In experiments on Te (P3221), the volume is 33.77 Å³/atom (diffraction). Calculations on Te (tellurium) (Pm-3m) with optB88-vdW yield a volume of 34 Å^3/atom.